Simulation summary

DFT (PBE) run on Ta3VO10 (space group Pm) (remark: doubtful: it includes the strain energy of another functional's geometry) finished: ΔHf = -2.58 eV/atom
GLLB-SC run on cubic Sr2ZnMoO6, uniaxially strained by -2% along [001] finished: calculated band gap Eg = 3.59 eV [experiment: unstrained Sr2ZnMoO6 (I4/m): band gap 2.7 eV (powder, diffuse reflectance)]
MACE-MPA-0 (machine-learned potential) run on anti-NiAs-type NbN, starting from the NiAs-type structure finished: volume per atom = 10.9 Å³ per atom [experiment: volume 10.55 Å³/atom (diffraction)]
DFT (PBE) run on AgAl3 (space group Cmmm) finished: electronic density of states near the Fermi level (within about 0.2 eV) = 0.358 states/eV per atom, unscreened plasma energy averaged over polarisation directions = 9.638 eV, directionally averaged resistivity–mean free path product = 7.056 10⁻¹⁶ Ω m²
HSE06 hybrid DFT run on GeSb2Se4, sheet finished: calculated band gap Eg = 0.26 eV
HSE06 hybrid DFT run on Ba2TiPbO6 (space group Fm-3m) finished: calculated minimum direct band gap = 3.048 eV
DFT (PBEsol) run on Ti2N2O (space group Cmcm), at 4 GPa finished: volume per atom = 12.9 Å³ per atom
MACE-MPA-0 (machine-learned potential) run on AgAlO2 (space group P3m1) finished: wavenumber of the lowest-lying optical phonon at the Brillouin zone centre (negative if imaginary) = 58.83 1/cm
DFT (PBEsol) run on Na2H2OS (space group Pm), uniaxially strained by +0.8% along [001] finished: calculated minimum direct band gap = 3.075 eV
PBE+D3(BJ) run on ordered TiSe0.5Te1.5 (space group P3m1) finished: density of states at the Fermi level = 0.405 states/eV per atom, polycrystalline shear modulus in the Voigt-Reuss-Hill approximation = 13.02 GPa, VRH Young's modulus = 35.03 GPa, C11 = 70.72 GPa, C12 = 34.96 GPa, C13 = 23.23 GPa
PET-MAD-S 1.6 (machine-learned potential) run on HfO2, sheet, +1.2% biaxial strain in its plane finished: strain energy per atom = 5.487 meV/atom, mean normal membrane stress (tension positive) = 2.369 N/m
DFT (PBEsol) run on delta-MgB2H8, (100) in-plane biaxial strain of +0.5% finished: volume per atom = 8.4 Å³ per atom
SevenNet-0 (machine-learned potential) run on Ba3HfF10 (space group Pmmm) (remark: without LO-TO splitting) finished: highest phonon wavenumber at q = 0 (without LO–TO splitting) = 521 1/cm
mBJ run on YSc2AlN4 (space group I4/mmm) finished: harmonic mean of the directional hole effective masses = 0.452 m_0
DFT (PBE) run on ordered Sn0.25Si0.75O2 (space group P2/m) finished: harmonic mean of the directional hole effective masses = 1.353 m_0
MACE-MPA-0 (machine-learned potential) run on NiAl7 (space group C2/m), (001) in-plane biaxial strain of -1.5% finished: volume per atom = 15.1 Å³ per atom
DFT (PBEsol) run on As2Se3, nanosheet finished: mean nearest-neighbour distance = 2.401 Å, separation of the outermost nuclei along the surface normal = 2.937 Å, length of lattice vector a = 4.145 Å, lattice parameter b = 12.02 Å, Se-site bond length averaged over the 2 nearest neighbours = 2.438 Å
PET-OMat-S (machine-learned potential) run on SbAgSn2Al2 (space group P-6m2) finished: wavenumber of the lowest-lying optical phonon at the Brillouin zone centre (negative if imaginary) = -69.51 1/cm
HSE06@PBE run on TaNbSe5 (space group Cm) finished: calculated band gap Eg = 0.99 eV
DFT (PBEsol) run on Be2CuH6 (space group C222) finished: electronic density of states near the Fermi level (within about 0.2 eV) = 0.129 states/eV per atom
DFT (PBE) run on KW3O9 (space group P6mm) finished: volume per atom = 14.3 Å³ per atom
HSEsol run on BaAgAs (space group P63/mmc), (10-10) in-plane biaxial strain of +1.5% finished: calculated band gap Eg = 0.42 eV
WC run on scheelite-type YVO4 (space group I41/a) finished: calculated minimum direct band gap = 2.736 eV [experiment: YVO4 (I41/amd): band gap 3.8 eV]
DFT (PBEsol) run on Pt7Si4 (space group Imm2), (100) in-plane biaxial strain of +0.5% finished: electronic density of states near the Fermi level (within about 0.4 eV) = 0.323 states/eV per atom, strain energy per atom = 0.163 meV/atom, mean in-plane normal stress in the tension-positive convention = 0.671 GPa
SevenNet-l3i5 (machine-learned potential) run on Li4YSbO6 (space group C2) finished: volume per atom = 10.7 Å³ per atom
SevenNet-l3i5 (machine-learned potential) run on HfGeO4 (space group I-4m2) finished: wavenumber of the lowest-lying optical phonon at the Brillouin zone centre (negative if imaginary) = 126.2 1/cm
PBEsol+D3(BJ) run on GaAlO3 (space group Cm), (001) in-plane biaxial strain of +1.5% finished: calculated minimum direct band gap = 2.952 eV [experiment: GaAlO3 (alloy, R-3c): band gap 6.45 eV (film, XPS energy-loss onset)]
PET-OMat-S (machine-learned potential) run on PbSe, sheet finished: wavenumber of the lowest-lying optical phonon at the Brillouin zone centre (negative if imaginary) = 30.00 1/cm
PBE+U run on TlV3O8 (space group P21/m) finished: largest on-site spin moment = 0.000 Bohr magnetons
MACE-MPA-0 (machine-learned potential) run on HfSi3O8 (space group C222) finished: ΔHf = -2.87 eV/atom
DFT (PBEsol) run on chalcopyrite CuGaSe2 (space group I-42d), +1% uniaxial strain along [110], other dimensions held finished: wavenumber of the lowest-lying optical phonon at the Brillouin zone centre (negative if imaginary) = 63.86 1/cm
AM05 run on Nb2W3 (space group Fmmm), (001) in-plane biaxial strain of +3% finished: volume per atom = 16.8 Å³ per atom